Q: What does GLLB-SC give for silver gallium ditelluride [#122] (biaxially strained by +1.5% in the (001) plane, cell otherwise fixed)?
A: The calculated Eg (direct) is 0.698 eV.
As measured, unstrained AgGaTe2 (I-42d) has a band gap of 1.15 eV.

Task: estimate the rVV10 result for C10H10O2S2 [#15] (+1.5% biaxial strain parallel to (010)).
Answer: CBM effective mass 2.59 mₑ

Q: What does vdW-DF2 give for SnBi2GeSb2Te8 [#6] (remark: doubtful: it includes the strain energy of another functional's geometry)?
A: The E_f is -0.08 eV/atom.

Q: What does PBEsol+D3(BJ) give for P2Te3 [#12]?
A: The E_f is 0.10 eV/atom.

Task: estimate the PBEsol+SOC result for CoFe2 [#164] (+2.4% biaxial strain parallel to (0001)).
Answer: magnetic moment per atom 2.30 μB per atom

Task: estimate the r²SCAN result for MnNi2As [P4/mmm] (-2.4% biaxial strain in the (001) plane, other dimensions held).
Answer: electronic density of states near the Fermi level (within about 0.4 eV) 0.559 states/eV per atom, maximum atom-resolved spin moment 3.514 μB, total energy per atom referenced to zero strain 13.44 meV atom⁻¹ and mean in-plane normal stress in the tension-positive convention -8.252 GPa

Q: What does HSE give for Cd3Mg2Ba [#123]?
A: The softest optical mode frequency at q = 0 (negative if unstable) is 55.88 1/cm.

Task: estimate the PET-OMat-S (machine-learned potential) result for LiMn2Rh3 [P4/mmm] (remark: without LO-TO splitting).
Answer: highest Γ-point phonon frequency 450 1/cm

Q: What does HSE give for Nb3HfSi2Sn2 [#187]?
A: The calculated Eg is 0.00 eV.

Task: estimate the GGA-PBEsol result for Sn2AuPt9 [#123].
Answer: average volume per atom 15.9 Å³/atom

Task: estimate the r²SCAN result for SnBa4Ge3O12 [#1] (-2% biaxial strain parallel to (001)).
Answer: average volume per atom 17.0 Å³/atom

Task: estimate the r²SCAN result for ScAl2B6 [P6/mmm].
Answer: reflectance R at λ = 589 nm 41.74 %, refractive index at 589 nm 2.796, optical extinction coefficient at a wavelength of 589 nm 2.188, refractive index at 193 nm 2.261 and optical extinction coefficient at a wavelength of 193 nm 2.545

Task: estimate the PBEsol+D3 result for rhombohedral LaAlO3 [R-3c].
Answer: E_f -3.58 eV/atom
Experiment gives LaAlO3 (R-3c) a formation enthalpy of -3588 kJ/mol for La2Al2O6 (298 K).

Task: estimate the GGA-PBEsol result for ordered Hf0.125Ti0.875O2 [#1].
Answer: hole effective mass (harmonic mean over directions) 1.535 mₑ

Task: estimate the HSE12s+SOC result for In2Ag6Cu3 [#12] (at the lattice parameters of Au3Ag6In2).
Answer: calculated Eg 0.00 eV

Task: estimate the LDA result for MnAgKCl6 [#149].
Answer: maximum atom-resolved spin moment 2.743 μB

Task: estimate the GGA-PBEsol result for MoCo4Al5 [P4/mmm] (-2.4% biaxial strain in the (001) plane).
Answer: average volume per atom 11.9 Å³/atom

Q: What does optB88-vdW give for Bi3PbO7 [#20] (remark: doubtful: the average over energy may be far from the value at the Fermi level itself, and can even change the other way)?
A: The electronic density of states near the Fermi level (within about 0.4 eV) is 0.308 states/eV per atom.

Task: estimate the HSE12s result for Pb3SSe2 [#12] (chemically ordered, Immm).
Answer: calculated Eg 0.74 eV

Q: What does HSE give for CrCdKBr6 [#149] (+0.5% biaxial strain parallel to (0001))?
A: The magnetic moment per atom is 0.33 μB per atom.

Task: estimate the r2SCAN+D3(BJ) result for CuAuBa2As2 [#187] (at 8 GPa).
Answer: electronic density of states near the Fermi level (within about 0.2 eV) 0.075 states/eV per atom

Task: estimate the HSE result for FeKO3 [#221].
Answer: average volume per atom 11.2 Å³/atom

Q: What does PET-OMat-S (machine-learned potential) give for Pd5Pt2Fe3 [#123]?
A: The E_f is -0.09 eV/atom.

Task: estimate the MN15-L result for GaIn3Ag4Ba2 [#115].
Answer: electronic density of states near the Fermi level (within about 0.2 eV) 0.700 states/eV per atom